Calculated properties

* BaCuSF (P4/nmm): HSE06+D3(BJ) calculated lowest direct bandgap 2.743 eV; vs lab value: band gap 3.2 eV (optical measurement)